Calculated properties

PET-OMAD-S (machine-learned potential) run on monoclinic Pb3ZrTiSnO9 (No. 8), -1% equibiaxial strain in (010) finished: strain-induced change in total energy = 1.706 meV atom⁻¹, mean biaxial stress (tension positive) = -2.063 GPa
r²SCAN+SOC run on NaCu3ZrSe2S2 (Cmm2) finished: computed minimum direct band gap = 1.906 eV
PBEsol+DMFT run on tetragonal Co3Al2 (No. 123), +1% equibiaxial strain in (001) finished: highest long-lived on-site d-electron moment in the paramagnetic (PM) phase = 1.554 Bohr magnetons, largest unscreened (instantaneous) d-shell local moment = 1.859 Bohr magnetons
r²SCAN run on VAu (Pm-3m) finished: net magnetization = 1.33 μB/atom
HSE06 run on orthorhombic SnMgSe2 (No. 59) finished: computed minimum direct band gap = 1.430 eV, median optical transition energy = 3.169 eV
HSE06 run on rhombohedral HfTiNi2Si2 (No. 160) finished: computed minimum direct band gap = 1.518 eV, reciprocal of the direction-averaged inverse hole effective mass = 0.677 m₀
GW (G0W0@r²SCAN) run on monoclinic ordered In0.4Al0.6N (No. 12), +2% equibiaxial strain in (001) finished: computed minimum direct band gap = 3.156 eV
PET-OMat-S (machine-learned potential) run on trigonal Cd2Zn2Se3Te (No. 156) finished: shear modulus (VRH average) = 17.64 GPa, VRH Young's modulus = 46.76 GPa, second-order elastic constant C11 = 65.09 GPa, second-order elastic constant C12 = 33.11 GPa, second-order elastic constant C13 = 30.28 GPa, second-order elastic constant C33 = 86.85 GPa
v2-sregTM run on trigonal LiMnIrO6 (No. 149) (remark: doubtful) finished: net magnetization = 0.11 μB/atom
WC run on MnFe5Co2 (I4/mmm) finished: computed band-gap energy = 0.00 eV
PET-OMat-S (machine-learned potential) run on monoclinic HfPdNi2Si4 (No. 6) finished: formation energy from the elements = -0.45 eV per atom
DD-r²SCANH run on monoclinic C6H2Cl2O4 (No. 14), +1% equibiaxial strain in (001) finished: computed minimum direct band gap = 3.405 eV
PET-OMAD-S+D3(BJ) (machine-learned potential) run on rhombohedral Ga4B3As7 (No. 160) finished: cell volume per atom = 18.1 Å^3/atom
PBEsol run on La5Si4 (C2/m) finished: formation energy from the elements = -0.70 eV per atom
HSE06 run on rhombohedral MgZn3S2Te2 (No. 160) finished: computed band-gap energy = 1.42 eV
HSE06 run on Co9InSn2 (P-3m1), on the lattice of Co9AuSn2 finished: density of electronic states g(E) within roughly 0.4 eV on either side of the Fermi level = 0.318 states/eV per atom, spin polarization near the Fermi level = -32.03 %, largest atomic spin magnetic moment = 2.122 Bohr magnetons
LDA run on Co7Pt (Fm-3m), +3% biaxial strain in the (001) plane, other dimensions held finished: density of electronic states g(E) within roughly 0.2 eV on either side of the Fermi level = 1.284 states/eV per atom, spin polarization near the Fermi level = -73.25 %, largest atomic spin magnetic moment = 1.754 Bohr magnetons
r²SCAN+rVV10 run on As2SeOBr2 (Pm) finished: electron effective mass m* = 0.46 m₀
r²SCAN run on MoP2 (Cmc21), +1.6% biaxial strain in the (001) plane, other dimensions held finished: computed band-gap energy = 0.00 eV [experimental value: unstrained MoP2 (orthorhombic Cmc21): band gap = 0 eV (metallic, no gap)]
PBEsol run on cubic PuNi3 (No. 221) (remark: doubtful) finished: net magnetization = 1.08 μB/atom
HSE06 run on CaGaSn (P63/mmc), at 2 GPa finished: computed band-gap energy = 0.00 eV
PBEsol run on rhombohedral In2Ga3P2Sb3 (No. 160) finished: cell volume per atom = 27.3 Å^3/atom
PBEsol+D3 run on C4H9N7 (P21/m), at 4 GPa finished: computed band-gap energy = 4.56 eV
HSE06 run on monoclinic CdGeI4 (No. 12) finished: computed band-gap energy = 2.69 eV
LDA run on tetragonal Fe6PtPdNi2 (No. 99) finished: density of electronic states g(E) within roughly 0.2 eV on either side of the Fermi level = 1.026 states/eV per atom, spin polarization near the Fermi level = -31.24 %, largest atomic spin magnetic moment = 2.693 Bohr magnetons
PET-MAD-S 1.6 (machine-learned potential) run on tetragonal ScHfIn (No. 129) finished: shear modulus (VRH average) = 30.87 GPa, VRH Young's modulus = 80.55 GPa, second-order elastic constant C11 = 98.49 GPa, second-order elastic constant C12 = 64.21 GPa, second-order elastic constant C13 = 37.98 GPa, second-order elastic constant C33 = 141.7 GPa
AM05 run on rock salt SrO finished: shear modulus (VRH average) = 57.72 GPa, VRH Young's modulus = 142.5 GPa, second-order elastic constant C11 = 172.7 GPa, second-order elastic constant C44 = 54.79 GPa, polycrystalline transverse sound velocity = 3.379 km s⁻¹ [experimental value: shear modulus = 58.72 GPa (rock salt, single crystal, 300 K, Hill average from single-crystal constants, ultrasonic pulse), Young's modulus = 143 GPa (cubic, polycrystal, 293 K, isotropic average from single-crystal data), C11 = 168.2 GPa (single crystal, 240 K), C44 = 56 GPa (single crystal, single-crystal ultrasonics), transverse speed of sound = 3.423 km/s (rock salt, single crystal, 298 K, Hill average from single-crystal constants, ultrasonic pulse)]
PBEsol run on orthorhombic CoPtNi2Si4 (No. 38), Amm2 configuration, 60% heteroatomic pairs (remark: doubtful: it relaxed to a cell whose proportions differ from the given one's by over 8%) finished: density of electronic states g(E) within roughly 0.4 eV on either side of the Fermi level = 0.394 states/eV per atom, maximum phonon frequency at Γ (simulation cell) = 527.1 cm-1, E_rel (reference: I4mm ordering, 100% unlike pairs) = -0.233 meV atom⁻¹
r²SCAN run on KAlSiO4 (I-4), -1.5% biaxial strain in the (001) plane finished: optical absorption threshold at 10 per micron = 7.390 eV, reflectivity R(λ = 589 nm) = 4.319 %, refractive index n (λ = 589 nm) = 1.525, 589 nm extinction coefficient = 0.000, refractive index n (λ = 193 nm) = 1.707, 193 nm extinction coefficient = 0.004 [experimental value: unstrained KAlSiO4 (kalsilite, P63): refractive index = 1.542 (at 589 nm)]
PET-MAD-S 1.6 (machine-learned potential) run on tetragonal BaLuTe2Cl (No. 123) (remark: without LO-TO splitting) finished: highest phonon wavenumber at q = 0 (without LO–TO splitting) = 312 cm-1
HISS run on monoclinic RhCu4Al5 (No. 12), biaxially strained by +4.5% in the (010) plane, cell otherwise fixed finished: density of electronic states g(E) within roughly 0.2 eV on either side of the Fermi level = 0.235 states/eV per atom, strain-induced change in total energy = 47.66 meV atom⁻¹, mean biaxial stress (tension positive) = 10.59 GPa
HSE06+D3(BJ) run on triclinic C16H16N2Se4 (No. 2) (remark: doubtful) finished: electron effective mass m* = 2.21 m₀